Calculated properties

1. pyrite-type platinum diantimonide, -0.75% equibiaxial strain in (001): GGA-PBEsol (remark: without LO-TO splitting) highest zone-center phonon frequency 197 cm-1; vs observed: unstrained PtSb2 (Pa-3): highest zone-centre phonon = 202 cm⁻¹ (single crystal, 295 K, far-infrared reflectivity)
2. Al3As2Sb in Cmc2_1, orthorhombic: GGA-PBEsol (remark: without LO-TO splitting) highest zone-center phonon frequency 362 cm-1
3. Sc2Zn in Cmcm: GGA-PBEsol (remark: without LO-TO splitting) highest zone-center phonon frequency 273 cm-1
4. SrCd2TeO6 in R-3: r2SCAN meta-GGA (remark: without LO-TO splitting) highest zone-center phonon frequency 716 cm-1
5. NaSr2SbO in P4/mmm: MACE-MPA-0 (machine-learned potential) (remark: without LO-TO splitting) highest zone-center phonon frequency 274 cm-1
6. Sn2LiNaBr6 in R3, rhombohedral: r2SCAN meta-GGA (remark: without LO-TO splitting) highest zone-center phonon frequency 216 cm-1
7. In4Al3As2Bi5 in R3m: GGA-PBEsol (remark: without LO-TO splitting) highest zone-center phonon frequency 331 cm-1
8. Al6GaAs7 in R3m, rhombohedral: GGA-PBEsol (remark: without LO-TO splitting) highest zone-center phonon frequency 384 cm-1
9. SiGe in C2/m, at 2 GPa: r2SCAN meta-GGA (remark: without LO-TO splitting) highest zone-center phonon frequency 503 cm-1; vs observed: Si0.5Ge0.5 (diamond-type random alloy, Fd-3m): highest zone-centre phonon = 490 cm⁻¹ (film, 300 K, Raman scattering)
10. CdMg2O3 in I4/mmm, tetragonal: GGA-PBEsol (remark: without LO-TO splitting) highest zone-center phonon frequency 556 cm-1
11. SnMoScN in P6_3mc, hexagonal: MACE-MPA-0 (machine-learned potential) (remark: without LO-TO splitting) highest zone-center phonon frequency 404 cm-1
12. ZnRh2In in Fm-3m, on the lattice of LiRh2In: HSE06 hybrid DFT (remark: without LO-TO splitting) highest zone-center phonon frequency 214 cm-1
13. InAl4As2Sb3 in Cm, +2% uniaxial strain along [010]: GGA-PBEsol (remark: without LO-TO splitting) highest zone-center phonon frequency 336 cm-1
14. MoSiGe in P3_212, trigonal: r2SCAN meta-GGA (remark: without LO-TO splitting) highest zone-center phonon frequency 356 cm-1
15. K2Pt3Se4 in Fmmm: GGA-PBEsol (remark: without LO-TO splitting) highest zone-center phonon frequency 238 cm-1
16. CdPbSe2 in Pmc2_1, orthorhombic: r2SCAN meta-GGA (remark: without LO-TO splitting) highest zone-center phonon frequency 190 cm-1
17. γ-CuTi in P4/nmm, tetragonal, [100]–[001] shear strain: +4.5%: HSE06 hybrid DFT (remark: without LO-TO splitting) highest zone-center phonon frequency 324 cm-1
18. Co2CdP2 in I4/mmm, tetragonal, +1.5% equibiaxial strain in (100): HSE06 hybrid DFT (remark: without LO-TO splitting) highest zone-center phonon frequency 498 cm-1
19. Li3CeBi2 in P-3m1, -1.5% biaxial strain in the (10-10) plane: PET-OMat-S (machine-learned potential) (remark: without LO-TO splitting) highest zone-center phonon frequency 355 cm-1
20. CaPdCu4 in F-43m, on the lattice of CaPdAg4: HISS (remark: without LO-TO splitting) highest zone-center phonon frequency 138 cm-1
21. Ni5Mo in Cmmm, orthorhombic, at a pressure of 4 GPa: GGA-PBEsol (remark: without LO-TO splitting) highest zone-center phonon frequency 284 cm-1
22. PbAt2 in P6_3mc, hexagonal, -1.2% [11-20] uniaxial strain: r²SCAN+rVV10 (remark: without LO-TO splitting) highest zone-center phonon frequency 112 cm-1
23. Sn2Pd2Ba in C2/m, monoclinic: MACE-MPA-0 (machine-learned potential) (remark: without LO-TO splitting) highest zone-center phonon frequency 164 cm-1
24. Sn3GeS4 in Pm, monoclinic, lattice parameters set to Sn3GeSe4 values: rVV10 (remark: without LO-TO splitting) highest zone-center phonon frequency 285 cm-1
25. ZnCaO2 in R-3m, rhombohedral: DFT-LDA (remark: without LO-TO splitting) highest zone-center phonon frequency 776 cm-1
26. KNa2AuO2 in Pnnm: HSE06 hybrid DFT (remark: without LO-TO splitting) highest zone-center phonon frequency 618 cm-1
27. Y6Ge3Se2S in C2/m, monoclinic: SevenNet-l3i5 (machine-learned potential) (remark: without LO-TO splitting) highest zone-center phonon frequency 195 cm-1
28. BiTlMgCl6 in P312, trigonal: r2SCAN meta-GGA (remark: without LO-TO splitting) highest zone-center phonon frequency 269 cm-1
29. AlHg3La in I4mm, tetragonal: MACE-MPA-0 (machine-learned potential) (remark: without LO-TO splitting) highest zone-center phonon frequency 291 cm-1
30. kawazulite (Bi2Te2Se), [11-20]–[1-100] shear strain: +5.4%: rev-vdW-DF2 (remark: without LO-TO splitting) highest zone-center phonon frequency 145 cm-1; vs observed: unstrained Bi2Te2Se (ordered tetradymite, quintuple layers Te-Bi-Se-Bi-Te, R-3m): highest zone-centre phonon = 154.6 cm⁻¹ (single crystal, 10 K, Raman scattering)
31. GaAlB2P4 in Amm2, -3% biaxial strain in the (001) plane: PET-MAD-S 1.6 (machine-learned potential) (remark: without LO-TO splitting) highest zone-center phonon frequency 717 cm-1
32. SrTe in P63/mmc, at 4.5 GPa: DFT-LDA (remark: without LO-TO splitting) highest zone-center phonon frequency 185 cm-1